Calculated properties

Crystal & Space group & Case & Theory & Remark & Result & expt. \\
\hline
Zn$_2$GaAl & R-3m, rhombohedral & (0001) surface plane & r2SCAN+rVV10 & - & surface energy 0.53 J/m² & - \\
CuAuBe$_2$ & Fm-3m, cubic & (110) surface plane & r2SCAN & - & surface energy 1.49 J/m² & - \\
trigonal trimagnesium diantimonide & - & - & r2SCAN+rVV10 & - & lattice thermal conductivity along a at 300 K by the Boltzmann equation in r2SCAN 1.54 W/(m K); lattice thermal conductivity along b at 300 K by the Boltzmann equation in r2SCAN 1.54 W/(m K); lattice thermal conductivity along c at 300 K by the Boltzmann equation in r2SCAN 1.57 W/(m K); free path beyond which half of the heat is carried at 300 K by the Boltzmann equation in r2SCAN 7.5 nm; mean lattice thermal conductivity with one isotope of each element at 300 K by the Boltzmann equation in r2SCAN 1.57 W/(m K); share of the heat-carrying phonons' scattering that is by four-phonon collisions at 300 K by the Boltzmann equation in r2SCAN 14.0 % & thermal conductivity 1.55 W/(m K) (single crystal, in the basal plane, steady state below 300 K), thermal conductivity 1.4 W/(m K) (300 K) \\
Sc$_2$SeS$_2$ & Immm, orthorhombic & - & AMSET without the carriers' screening of phonons (r2SCAN's bands fitted to HSE06's, with spin-orbit coupling) & - & mobility of electrons at 900 K by AMSET 8 cm²/(V s); peak power factor with electrons at 900 K by AMSET 18.8 μW/(cm K²); Seebeck coefficient with 10¹⁹ electrons per cm³ at 900 K by AMSET -465 μV/K; peak figure of merit with electrons at 900 K for an assumed lattice 0.80; mobility of electrons at 900 K by AMSET along the second-best axis 6 cm²/(V s); rate at which polar phonons scatter electrons in the pure crystal at 900 K 307.6 per ps & - \\
CaNb$_2$CN$_2$ & P-3m1, trigonal & - & r2SCAN & - & theoretical band gap 0.00 eV & - \\
LiGa$_2$SbTe$_2$ & I-4m2, tetragonal & start: r²SCAN, carriers: holes & G0W0 from r2SCAN & - & hole mass by G0W0, in the lightest direction 0.34 mₑ; hole mass by G0W0, in the heaviest direction 0.79 mₑ; assured density-of-states mass of the holes by G0W0 0.37 mₑ; complexity factor of the holes by G0W0 0.8; assured complexity factor of the holes by G0W0 0.8 & - \\
Lu$_3$MgAs$_3$Te & I-43m, cubic & - & r2SCAN & - & shear modulus 52 GPa; Young's modulus 127 GPa & - \\
Ac2CTe & R-3m & - & r2SCAN & - & density 8.06 g/cm³; energy above competing phases 152 meV/atom; cohesive energy 5.10 eV/atom & - \\
Al$_2$SiO$_5$ & Cmc2$_1$, orthorhombic & - & HSE06 & - & theoretical least direct gap 6.13 eV & Al2SiO5 (Pnma): band gap 9.1 eV (single crystal, XPS valence edge plus core-level electron energy loss onset) \\
NaGa$_3$Se$_5$ & P2$_1$/c, monoclinic & - & an independent-particle absorption spectrum (r2SCAN+rVV10, shifted to HSE06's gap) & 0.56 eV above the gap & photon energy at which absorption reaches 1 per μm 3.22 eV & - \\
LiIn$_3$GaP$_3$TeS & C2, monoclinic & - & Boltzmann equation in r2SCAN+rVV10 & - & share of the lattice thermal conductivity that is tunnelling between modes at 300 K by the Boltzmann equation in r2SCAN 1.42 %; ratio of the lattice thermal conductivity in r2SCAN with dispersion forces at 300 K in the best direction to that in the worst 4.4; lattice thermal conductivity in r2SCAN with dispersion forces at 300 K in the worst direction 2.53 W/(m K); mean width of the phonons, as a share of their frequency, in r2SCAN with dispersion forces at 300 K 0.7 %; mean lattice thermal conductivity at 300 K by the Boltzmann equation in r2SCAN 8.17 W/(m K) & - \\
NaNbSiO$_5$ & P2$_1$/c, monoclinic & - & r2SCAN+rVV10 & - & formation energy -2.90 eV per atom & - \\
dicalcium diborate & P2$_1$/c, monoclinic & - & r2SCAN & - & static dielectric constant 7.1 & - \\
BaCdTe$_2$ & I-42d, tetragonal & - & r2SCAN & - & magnetic moment 0.00 μB per atom & - \\
Pd$_4$Ag$_3$Zn & R-3m, rhombohedral & - & PBEsol & - & density 11.19 g/cm³; energy above competing phases 45 meV/atom; states at Fermi level 0.43 per eV per atom & - \\
Mg$_2$HgZnSb$_4$ & P2$_1$, monoclinic & - & HSE06 & - & theoretical band gap 0.47 eV & - \\
LuBi$_3$O$_6$ & P2$_1$/c, monoclinic & - & r2SCAN & - & magnetic moment 0.00 μB per atom & - \\
Sr$_3$Ti$_3$O$_8$ & Cmmm, orthorhombic & - & r2SCAN & - & density 4.96 g/cm³; energy above competing phases 14 meV/atom; cohesive energy 6.31 eV/atom; states at Fermi level 0.22 per eV per atom & - \\
GeSi$_4$C$_5$ & Imm2, orthorhombic & - & r2SCAN & - & magnetic moment 0.00 μB per atom & - \\
Y3ZrN4 & Cmmm & (201) surface & r2SCAN & - & surface energy 1.21 J/m² & - \\
Cu6Pd3Te5 & I4/mmm & - & vdW-DF-cx & - & density 8.60 g/cm³; energy above competing phases 110 meV/atom; states at Fermi level 0.46 per eV per atom & - \\
AgCoPtO$_4$ & Imma, orthorhombic & - & r2SCAN & - & bulk modulus 178 GPa & - \\
MgBeMn$_2$Ga$_3$AlMo$_3$O$_{16}$ & P3m1, trigonal & - & HSE06 & - & theoretical band gap 2.35 eV & - \\
Cs$_7$Cu$_7$O$_{12}$(O$_2$)$_2$ & Cmcm, orthorhombic & - & r2SCAN+U & - & theoretical least direct gap 1.37 eV; theoretical band gap with spin-orbit coupling 1.37 eV & - \\